Simulation summary

With r2SCAN+U, we obtain for Ba4CaCu2Cr4F28 (C2) (remark: the magnetic order is undecided) a maximum atomic magnetic moment μ_max of 2.37 μ_B, a saturation magnetic polarisation Js of 0.17 T and an energetic preference for ferromagnetism over the lowest-lying alternative ordering of -27 meV per magnetic atom.
With DFT (r2SCAN), we obtain for SrCa11O12F12 (P1, triclinic) a net magnetization of 0.0 μB/atom.
As measured, MoMgO4 (C2/m) has a band gap of 4.97 eV (single crystal, optical absorption edge). With hybrid DFT (HSE06), we obtain for β-MoMgO4 (C2/m, monoclinic) a calculated energy gap of 5.2 eV.
Calculations on Sr3Ga2O6 (P1) with hybrid DFT (HSE06) yield a calculated minimum direct band gap of 4.54 eV and a calculated band gap with SOC of 4.54 eV.
With the study of a defect (r2SCAN, against HSE06's band edges, with one trapped carrier's self-interaction removed), we obtain for a Sc-on-Ir antisite defect in IrSc3O6 (R-3, rhombohedral) a defect formation energy E_f (EF at midgap, most favorable chemical potentials) of -0.79 eV and a defect formation energy at mid-gap on the lowest-energy site under the most favorable growth conditions of -0.79 eV.
With G0W0 with spin-orbit coupling, we obtain for SnZnAsP (I2_12_12_1, orthorhombic) a calculated energy gap of 1.1 eV.
Calculations on Mo3N2 (R-3m, rhombohedral) with DFT (r2SCAN) yield a cell volume per atom of 11 Å3/atom.
Calculations on NiCu2 (P-3m1) with r2SCAN+rVV10 yield a shear modulus G of 77 GPa and a tensile modulus of 203 GPa.
Experimentally, Sr2Ta2O7 (Cmcm) has a band gap of 4.6 eV. Calculations on Sr2Ta2O7 (Cmcm) with an optimally tuned hybrid with spin-orbit coupling yield a calculated energy gap of 5.2 eV.
With r2SCAN+rVV10, we obtain for CaRhBi (Pnma) an elongation ratio of the Wulff shape of 1.01, a flatness of the Wulff polyhedron of 1.11, a percentage area of the main crystallographic form in the equilibrium habit of 23 %, a Wulff-shape surface energy Σγ_hkl A_hkl/ΣA_hkl of 1.013 J/m², a formation energy ΔEf for a 5 nm crystallite of -0.467 eV atom⁻¹ and a degree of sphericity of the equilibrium crystal habit of 0.96.
With r2SCAN+rVV10, we obtain for Ag2TeF6 (P4_2/mnm, tetragonal) a density ρ of 5.03 g/cc, a decomposition energy (negative if stable) of 114 meV atom⁻¹ and a crystal binding energy relative to isolated atoms of 3.27 eV atom⁻¹.
Calculations on PbTl4Se3 (I4/mcm, tetragonal) with HSE06 with spin-orbit coupling yield a spin–orbit lowering of the HSE06 gap Eg of 0.07 eV.